Ca4SbAsBr2 (space group I-4m2) was studied in AM05, where its hole effective mass (harmonic mean over directions) equals 0.544 m_e.
Ti2Ta2Se7Te (space group Pm) (-1% (001) biaxial strain) was studied in r²SCAN+D3(BJ), where its cell parameter a equals 6.066 Å, its unit-cell parameter b equals 3.492 Å, its length of lattice vector c equals 12.65 Å, its density equals 7.054 g/cm3, its mean nearest-neighbour (NN) spacing equals 2.573 Å and its smallest first-neighbour distance of tantalum equals 2.586 Å.
RbCuCrTe2 (space group I-4m2) was studied in MACE-MPA-0 (machine-learned potential) (remark: without LO-TO splitting), where its highest-frequency Γ mode without LO–TO splitting equals 195 1/cm.
SrTi3O7 (space group P2_1/m) (-2% uniaxial deformation along [100]) was studied in DFT (r2SCAN), where its cell volume per atom equals 12.1 Å3/atom.
ScTe (scandium monotelluride) (space group P6_3/mmc) (-1% (0001) biaxial strain) was studied in DFT (r2SCAN), where its cell parameter a equals 4.090 Å, its length of lattice vector c equals 13.90 Å, its density equals 5.693 g/cm3, its mean nearest-neighbour (NN) spacing equals 2.912 Å, its smallest first-neighbour distance of scandium equals 2.892 Å and its longest Sc bond length in the first coordination shell equals 2.972 Å. In the lab, unstrained ScTe (P63/mmc) shows a = 4.097, c = 13.602 Å (293 K, diffraction). In the lab, unstrained ScTe (hexagonal, P63/mmc) shows a density of 5.65 g/cm³ (298 K).
SrNiTeO6 (space group P312) was studied in DFT-PBEsol (remark: doubtful), where its low-frequency dielectric constant equals 10.8.
Ca3CoO (space group Pm-3m) (parallel magnetic moments) was studied in DFT-PBEsol, where its magnetization M equals 0.15 μ_B/atom.
ZnCdSe4 (space group P21/c) was studied in DFT (r2SCAN), where its cell volume per atom equals 22.8 Å3/atom.
B13O2 (space group R-3m) was studied in DFT-PBEsol, where its formation enthalpy equals -0.10 eV atom⁻¹.
Within BLYP, Ca2MgS3 (space group P-3m1) is found to have a Debye temperature (elastic) of 444.4 K.
Within DFT (r2SCAN), VNi3Si2 (space group P-6m2) is found to have a DOS within ~0.2 eV of EF of 0.688 states/eV per atom.
Within hybrid DFT (HSE06), KAgGaBO4 (space group I-4) is found to have a calculated lowest direct band-gap energy E_dir of 3.820 eV.